PET-OMat-S+D3(BJ) (machine-learned potential) gives Al2As5BGa2 (R3m) (+1.5% (10-10) biaxial strain, out-of-plane dimension fixed) an energy relative to the unstrained structure of 5.441 meV per atom and an average in-plane stress (σxx + σyy)/2 (tensile > 0) of 2.658 GPa.

SCAN gives D019 InTi3 (P6_3/mmc) an electronic DOS in a window of about ±0.4 eV centered on the Fermi energy of 1.178 states/eV per atom.

WC predicts that AuCu4Sn (F-43m) has an electronic DOS in a window of about ±0.2 eV centered on the Fermi energy of 0.361 states/eV per atom.

r2SCAN gives La2Rh (R-3m) (-2.4% biaxial strain in the (0001) plane) (remark: without LO-TO splitting) a highest-frequency Γ mode without LO–TO splitting of 128 cm-1.

PET-OMAD-S+D3(BJ) (machine-learned potential) gives MgTe4Zn3 (P-4m2) (remark: without LO-TO splitting) a highest-frequency Γ mode without LO–TO splitting of 304 cm-1.

r2SCAN gives C3Nb2V (P4/mmm) a heat of formation of -0.60 eV per atom.

HSE06 predicts that Cd2MgSe4Zn (Cm) has a calculated bandgap energy of 2.09 eV.

HISS predicts that NiAs-type niobium monosulfide (P6_3/mmc) (ε_[1-100] = -1%, uniaxial) has a minimum optical phonon frequency ω_min at the Γ point (imaginary modes negative) of 158.7 cm-1.

r2SCAN gives BaP2Pt (P2/m) an average nearest-neighbor distance at the 3-coordinate P site of 2.354 Å.

HSE06 predicts that scheelite-type calcium molybdate has a heat of formation of -2.59 eV per atom. Experimentally, CaMoO4 (I41/a) has a formation enthalpy of -1546 kJ/mol (tetragonal, 298 K).

EAM (force field) gives D019 trititanium aluminide a volume per atom of 17.8 Å3/atom. In the lab, it shows a volume of 16.72 Å³/atom (300 K, diffraction).

HSE06 gives Al2CuTi (I-4m2) a minimum optical phonon frequency ω_min at the Γ point (imaginary modes negative) of 160.0 cm-1.

LAK predicts that BaLa3 (P4/mmm) has an electronic DOS in a window of about ±0.2 eV centered on the Fermi energy of 1.436 states/eV per atom and an average Fermi velocity of 3.037 10⁵ m/s.

PET-OMAD-S (machine-learned potential) predicts that MgCd2S3 (P-3m1) (-1.5% biaxial strain in the (0001) plane) has an energy relative to the unstrained structure of 3.713 meV per atom and an average in-plane stress (σxx + σyy)/2 (tensile > 0) of -2.131 GPa.

r2SCAN predicts that AlLaYZn (F-43m) has a volume per atom of 25.3 Å3/atom.

HISS gives AgAs2CoPd2 (P-4m2) (cell parameters taken from RhCoPd2As2) (remark: doubtful: the cell isn't fully relaxed) an electronic DOS in a window of about ±0.2 eV centered on the Fermi energy of 0.361 states/eV per atom, a spin polarisation near the Fermi level of -3.48 % and a highest spin moment of any atom of 2.141 μB.

r2SCAN+rVV10 gives SSeZr (Pmn2_1) a density of 4.537 g/cm³, a mean NN distance of 2.600 Å, an a-axis lattice constant of 3.735 Å, a b-axis length of 6.459 Å, a lattice parameter c of 12.27 Å and an average nearest-neighbor distance at the 6-coordinate Zr site of 2.629 Å.

LDA predicts that hcp Ru (P63/mmc) (+3% uniaxial strain along [0001]) (remark: without LO-TO splitting) has a highest-frequency Γ mode without LO–TO splitting of 227 cm-1.

WC predicts that Al2CO (aluminum monoxycarbide) (I-42d) has a heat of formation of -1.27 eV per atom.

HSEsol+SOC gives InMgZr2 (Cmmm) a calculated bandgap energy of 0.00 eV.

LDA predicts that Ba2SrS3 (P-3m1) has a calculated minimum direct band gap of 2.255 eV.

r2SCAN gives As3Cd2Cs4Mg2P (Fmm2) a conduction-band effective mass of 0.23 m₀.

SOGGA gives thortveitite-type indium disilicate (ε_[001] = -2%, uniaxial) an energy relative to the unstrained structure of 2.300 meV per atom and a longitudinal stress in uniaxial tension (+) or compression (−) of -2.785 GPa.

HSE06 gives Be3S8Zn5 (P3m1) a calculated minimum direct band gap of 4.020 eV.